First-principles data

Sr3FeN3 (No. 176) | PBEsol | magnetic moment per atom: 0.00 Bohr magnetons per atom
Cu2InGaSe4 (No. 82), +3% biaxial strain in the (001) plane | CHGNet 0.3.0 (machine-learned potential) | energy difference ΔE with respect to the unstrained lattice: 3.546 meV per atom | average in-plane stress (σ_xx + σ_yy)/2 (tensile > 0): 0.784 GPa
Pt2In3Ga (P-4m2), at 4.5 GPa | revPBE | V/N: 21.2 A^3/atom
PbMgSSe (No. 160) | PW91 | V/N: 28.1 A^3/atom
AlB5N3P3 (No. 38), at 6 GPa | r2SCAN+rVV10 (remark: doubtful) | electronic density of states near the Fermi level (within about 0.4 eV): 0.117 states/eV per atom
tetragonal magnesium fluoride, -3% uniaxial strain along [100] | PBEsol (remark: without LO-TO splitting) | top zone-centre optical mode: 513 cm-1 [observed: unstrained MgF2 (P42/mnm): highest zone-centre phonon = 515 cm⁻¹ (polarized Raman scattering at room temperature)]
yttrium orthoaluminate (No. 167), -3.6% uniaxial strain along [0001], other dimensions held | PBEsol (remark: without LO-TO splitting) | top zone-centre optical mode: 802 cm-1
trigonal tellurium (No. 152) | PBEsol | V/N: 31.8 A^3/atom [observed: volume = 33.99 Å³/atom (diffraction)]
GaAl3As2Sb2 (No. 156) | PBEsol | heat of formation: -0.20 eV per atom
Ba2ZrPbO6 (I4/m) | HSE06@PBE | calculated E_gap: 3.87 eV
cubic barium disilicide (No. 213) | rSCAN | calculated E_gap: 0.17 eV [observed: BaSi2 (orthorhombic, BaSi2 type, Pnma): band gap = 1.3 eV (300 K, indirect; one of two listed values)]
GaN (P-6m2) | PET-MAD-S 1.6 (machine-learned potential) | V/N: 9.8 A^3/atom [observed: GaN (P63mc): volume = 11.52 Å³/atom (diffraction)]